DFT results

We ran GGA-PBEsol on AlN in F-43m (+2.4% uniaxial strain along [111]) and found that its energy relative to the unstrained cell is 7.640 meV/atom and its uniaxial stress, positive in tension is 9.834 GPa.
We ran r²SCAN on LaScGe in I4/mmm and found that its theoretical band gap is 0.00 eV.
When MnFeNi in No. 156 is calculated with optB88-vdW, the density of states within about 0.2 eV of the Fermi level is 1.361 states/eV per atom and the mean Fermi velocity is 2.671 10⁵ m/s.
We ran r²SCAN on TiWAl in P-6m2 (at 5 GPa) and found that its volume is 15.4 Å³ per atom.
When Sn₂GeSi in No. 25 ((001) biaxial strain, ε = -0.5%) is calculated with LDA, the lattice constant a is 4.171 Å, the lattice constant b is 4.224 Å, the lattice constant c is 6.057 Å, the density is 5.263 g/cm³, the mean distance to the nearest neighbour is 2.522 Å and the shortest distance from Sn to its first shell of neighbours is 2.570 Å.
When TaVSe5 in I4mm is calculated with GGA-PBEsol, the volume is 36.2 Å³ per atom.
When B2 CoGa ((110) biaxial strain, ε = +3%) is calculated with r²SCAN, the volume is 11.9 Å³ per atom. As measured, unstrained CoGa (Pm-3m) has a volume of 11.98 Å³/atom (diffraction).
When Ga3ScO6 in R3 is calculated with GGA-PBE, the volume is 10.5 Å³ per atom.
We ran GFN1-xTB (tight binding) on SiGe in No. 164 (-4.5% strain applied along the [0001] axis) and found that its energy relative to the unstrained cell is 19.49 meV/atom and its uniaxial stress, positive in tension is -5.954 GPa.
We ran PET-MAD-S 1.6 (machine-learned potential) on RhPd in No. 166 and found that its volume is 14.3 Å³ per atom.
When HfTiSiGe in No. 25 (at p = 2 GPa) is calculated with GGA-PBE, the density of states within about 0.2 eV of the Fermi level is 0.515 states/eV per atom.
When ZnCu₂ in No. 139 is calculated with GGA-PBE, the lowest optical phonon at the zone centre (negative if imaginary) is 174.7 cm⁻¹.